| compound | space group | system | experiment | functional | atomic volume [Å³ per atom] |
|---|---|---|---|---|---|
| BaMg2Sn | P4/nmm | - | - | DFT-r2SCAN | 31.5 |
| W4Zn3 | C2/m | - | - | DFT-r2SCAN | 15.4 |
| Be4Al4C5 | P-3m1 | - | - | DFT-r2SCAN | 9.3 |
| Al2V3O6 | Fddd | - | - | r²SCAN+U | 9.7 |
| LaCu5Si | C2/m | - | - | DFT-r2SCAN | 15.6 |
| Co3Al2B2 | Cmmm | - | - | DFT-r2SCAN | 9.7 |
| SrHf2CoP4 | P3m1 | - | - | DFT-r2SCAN | 19.3 |
| La3RuSn | Pnma | - | - | DFT-r2SCAN | 32.0 |
| CsCu6F18 | P2/m | - | - | r²SCAN+U | 13.8 |
| NaBaTaVO6 | P4/nmm | - | - | DFT-r2SCAN | 12.2 |
| C49 hafnium disilicide | Cmcm | spin-paired calculation | HfSi2 (Cmcm): volume = 16.23 Å³/atom (diffraction) | DFT-r2SCAN | 16.2 |
| ordered RhAs0.8P0.2 | P2_1/c | - | - | r²SCAN+rVV10 | 17.3 |